Computed values

formula & symmetry & measured & method & remark & ω_max(Γ) [cm^-1] \\
\hline
TiRuO₃ & R3̄, #148 & - & DFT (r2SCAN) & without LO-TO splitting & 620 \\
fergusonite YNbO4 & C2/c & highest zone-centre phonon = 832 cm⁻¹ (M fergusonite (monoclinic), Raman-active modes only, Raman spectroscopy) & DFT (r2SCAN) & without LO-TO splitting & 811 \\
CaC2 & P42/mnm & CaC2 (I4/mmm): highest zone-centre phonon = 1864 cm⁻¹ (powder, Raman at room temperature) & rVV10 & without LO-TO splitting & 1898 \\
Pb₆S₅Se & C2/m, #12 & - & hybrid DFT (HSE06) & without LO-TO splitting & 224 \\